DFT results

crystal  symmetry  case  experimental value  functional  remark  result
Al5In3P8  R3m, No. 160  neutral Al_i center, 48-atom supercell  -  r2SCAN  -  calculated maximum bandgap in the neighbourhood of the Fermi energy 0.690 eV; calculated energy gap between occupied and unoccupied states 0.000 eV
SnCsSb  P3m1, No. 156  Se_Sb center, site fraction 1/9  -  r2SCAN  doubtful  calculated maximum bandgap in the neighbourhood of the Fermi energy 0.234 eV
wolframite-type magnesium tungsten oxide  -  -  band gap 4.06 eV (wolframite, monoclinic)  PBEsol+U  -  calculated maximum bandgap in the neighbourhood of the Fermi energy 3.341 eV; calculated energy gap between occupied and unoccupied states 3.341 eV
zinc-blende indium(III) antimonide  -  -  band gap 0.17 eV (ZnS type, 298 K)  r²SCAN0  -  calculated maximum bandgap in the neighbourhood of the Fermi energy 1.190 eV; calculated energy gap between occupied and unoccupied states 1.190 eV
InNiZrLi  F-43m, No. 216  neutral V_Ni center, 32-atom supercell  -  evGW0@r²SCAN  -  calculated maximum bandgap in the neighbourhood of the Fermi energy 0.730 eV; calculated energy gap between occupied and unoccupied states 0.730 eV
Ga2Te5 (digallium pentatelluride)  I4/m, No. 87  Cr_Ga center, site fraction 1/8  Ga2Te5 (I4/m): smallest direct gap 1.36 eV (film, optical absorption corrected for scattering)  r2SCAN  -  calculated maximum bandgap in the neighbourhood of the Fermi energy 0.472 eV; calculated energy gap between occupied and unoccupied states 0.352 eV
In2GaAl3As6  P1  -  -  GW (G0W0 from r²SCAN)  -  calculated maximum bandgap in the neighbourhood of the Fermi energy 1.546 eV; calculated energy gap between occupied and unoccupied states 1.546 eV
GeS (germanium(II) sulfide)  -  N_S center in a sheet, doped with 11.1% nitrogen  -  r2SCAN  doubtful: a missing or small moment may come from starting with too little spin, or none  calculated maximum bandgap in the neighbourhood of the Fermi energy 2.085 eV; calculated energy gap between occupied and unoccupied states 0.000 eV
Zn6STe5  Pm, No. 6  neutral Zn_i center, 24-atom supercell  -  HSE06  -  calculated maximum bandgap in the neighbourhood of the Fermi energy 0.575 eV
Zn15NbSe16  I-43m, No. 217  -  -  HSE06  doubtful: the moment doesn't fit the electron count, so bands are partly filled on this k-mesh  calculated maximum bandgap in the neighbourhood of the Fermi energy 1.369 eV; calculated energy gap between occupied and unoccupied states 0.000 eV; maximum spin magnetic moment on a single atom 0.977 μB
Ga2Zn3Ge3N8  P-4, No. 81  -  -  DSH  -  calculated maximum bandgap in the neighbourhood of the Fermi energy 3.171 eV; calculated energy gap between occupied and unoccupied states 3.171 eV
Au3TlO6  C2/m, No. 12  -  -  HSE06  -  calculated maximum bandgap in the neighbourhood of the Fermi energy 2.438 eV; calculated energy gap between occupied and unoccupied states 2.438 eV
stannite ZnCu2SiTe4  I-42m, No. 121  S_Te center, site fraction 1/16  undoped ZnCu2SiTe4 (tetragonal, I-42m): band gap 1.47 eV  r²SCAN+D3(BJ)-ATM  -  calculated maximum bandgap in the neighbourhood of the Fermi energy 0.514 eV; calculated energy gap between occupied and unoccupied states 0.514 eV
AlFeCrHf  F-43m, No. 216  neutral Al_Hf center, 32-atom supercell  -  HSE06  doubtful  calculated maximum bandgap in the neighbourhood of the Fermi energy 0.702 eV; calculated energy gap between occupied and unoccupied states 0.000 eV; total spin moment ms of the cell 23 μB; maximum spin magnetic moment on a single atom 3.690 μB
Ga3Al4As2Sb5  P1  neutral Sb-on-As antisite (site 2 of 2), 28-atom cell  -  HSE06  -  calculated maximum bandgap in the neighbourhood of the Fermi energy 1.434 eV; calculated energy gap between occupied and unoccupied states 1.434 eV
Zn2SSe  Pm, No. 6  -  -  HSE06  -  calculated maximum bandgap in the neighbourhood of the Fermi energy 2.672 eV; calculated energy gap between occupied and unoccupied states 2.672 eV
Ga5InP6  Pmm2, No. 25  -  -  PBEsol  -  calculated maximum bandgap in the neighbourhood of the Fermi energy 1.343 eV; calculated energy gap between occupied and unoccupied states 1.343 eV
GaIn5P4Sb2  C222, No. 21  -  -  HSE06  -  calculated maximum bandgap in the neighbourhood of the Fermi energy 0.689 eV; calculated energy gap between occupied and unoccupied states 0.689 eV
MnMgF4  P21/c, No. 14  -  -  HSE06  -  calculated maximum bandgap in the neighbourhood of the Fermi energy 5.538 eV; calculated energy gap between occupied and unoccupied states 5.538 eV; maximum spin magnetic moment on a single atom 4.448 μB
Zn2CdMgO4  Pmm2, No. 25  Hg_Zn center, site fraction 1/8  -  r2SCAN  -  calculated maximum bandgap in the neighbourhood of the Fermi energy 0.937 eV; calculated energy gap between occupied and unoccupied states 0.937 eV
Ga8AsSb7  P2, No. 3  neutral As_Ga center (site 2 of 4), 32-atom supercell  -  HSE06  -  calculated maximum bandgap in the neighbourhood of the Fermi energy 0.257 eV; calculated energy gap between occupied and unoccupied states 0.257 eV
InGaTe3  P21/c  Zn substituting for Ga, 1 in 8  -  r²SCAN+D3(BJ)-ATM  -  calculated maximum bandgap in the neighbourhood of the Fermi energy 0.963 eV; calculated energy gap between occupied and unoccupied states 0.000 eV
ZrTiGe2O8  Cm  neutral O vacancy (site 8 of 8), 36-atom cell  -  DD-r²SCANH  -  calculated maximum bandgap in the neighbourhood of the Fermi energy 3.700 eV; calculated energy gap between occupied and unoccupied states 1.715 eV
IrTe6I3  R-3c, No. 167  Cl_I center, site fraction 1/12  -  MS2  -  calculated maximum bandgap in the neighbourhood of the Fermi energy 1.080 eV; calculated energy gap between occupied and unoccupied states 1.080 eV
InGaN2  Amm2  Pb substituting for In (site 2 of 3), 1 in 8  In0.5Ga0.5N (alloy, wurtzite, P63mc): band gap 1.75 eV (film, 295 K, optical absorption)  r²SCAN+SOC  -  calculated maximum bandgap in the neighbourhood of the Fermi energy 0.364 eV; calculated energy gap between occupied and unoccupied states 0.000 eV
HgCd2S3  Cm, No. 8  Zn_Cd center (site 4 of 4), site fraction 1/12  -  HSE06  -  calculated maximum bandgap in the neighbourhood of the Fermi energy 1.488 eV; calculated energy gap between occupied and unoccupied states 1.488 eV
Y2H2BrI3  P3m1  neutral Ar interstitial, 32-atom cell  -  HSE06+D3(BJ)  -  calculated maximum bandgap in the neighbourhood of the Fermi energy 3.868 eV; calculated energy gap between occupied and unoccupied states 3.868 eV
M'-yttrium orthotantalate  -  -  optical gap 5.1 eV (at an unstated temperature, from absorption and luminescence, on a powder)  r²SCAN+rVV10  -  calculated maximum bandgap in the neighbourhood of the Fermi energy 4.568 eV; calculated energy gap between occupied and unoccupied states 4.568 eV
BiCoAsO5  P-1, No. 2  Sn_Bi center, site fraction 1/4  -  r2SCAN  -  calculated maximum bandgap in the neighbourhood of the Fermi energy 1.118 eV; calculated energy gap between occupied and unoccupied states 0.124 eV
VFe4AlSi2  R-3m  Mo substituting for V, 1 in 4  -  MS-PBEl  doubtful: the moment doesn't fit the electron count, so bands are partly filled on this k-mesh  calculated maximum bandgap in the neighbourhood of the Fermi energy 0.572 eV; calculated energy gap between occupied and unoccupied states 0.000 eV
BaSrCl4  R-3m  I substituting for Cl (10-fold site), 1 in 16  -  r2SCAN  -  calculated maximum bandgap in the neighbourhood of the Fermi energy 5.368 eV; calculated energy gap between occupied and unoccupied states 5.368 eV
HgCd2AsI3  Pm, No. 6  -  -  mBEEF  -  calculated maximum bandgap in the neighbourhood of the Fermi energy 1.169 eV; calculated energy gap between occupied and unoccupied states 1.169 eV